{"compound": "rhombohedral SnBeAc2O6", "space_group": "R-3", "method": "DD-r2SCANH with spin-orbit coupling", "calculated band-gap energy [eV]": 6.3}
{"compound": "tetragonal BeP2N4", "space_group": "I-4", "method": "hybrid DFT (HSE06)", "calculated band-gap energy [eV]": 4.4}
{"compound": "cubic ScBa2SbO6", "space_group": "Fm-3m", "method": "hybrid DFT (HSE06)", "calculated band-gap energy [eV]": 5.5, "experiment": "band gap = 4.2 eV (powder, diffuse reflectance)"}
{"compound": "tetragonal BiCdBaF", "space_group": "P4/nmm", "method": "DFT (r2SCAN)", "calculated band-gap energy [eV]": 0.5}
{"compound": "orthorhombic ErTeI", "space_group": "Pmmn", "method": "hybrid DFT (HSE06)", "remark": "4f levels left out", "calculated band-gap energy [eV]": 1.8}
{"compound": "ScFe4Si2", "space_group": "Pnnm", "system": "no spin", "method": "DFT (r2SCAN)", "calculated band-gap energy [eV]": 0.0}
{"compound": "tetragonal Ag2SiP2", "space_group": "I-42d", "method": "hybrid DFT (HSE06)", "calculated band-gap energy [eV]": 0.6}
{"compound": "Cs2KBiF6", "space_group": "Fm-3m", "method": "hybrid DFT (HSE06)", "calculated band-gap energy [eV]": 6.3}
{"compound": "tetragonal AlCsF4", "space_group": "I41/a", "method": "DD-r2SCANH with spin-orbit coupling", "calculated band-gap energy [eV]": 13.2}
{"compound": "rhombohedral GaCu2Sr", "space_group": "R-3m", "method": "DFT-PBEsol", "calculated band-gap energy [eV]": 0.0}
{"compound": "YAlO3", "space_group": "R-3c", "method": "DFT (r2SCAN)", "calculated band-gap energy [eV]": 5.7}
{"compound": "orthorhombic BiGaCs2H2", "space_group": "Imm2", "method": "G0W0 with spin-orbit coupling", "calculated band-gap energy [eV]": 2.0}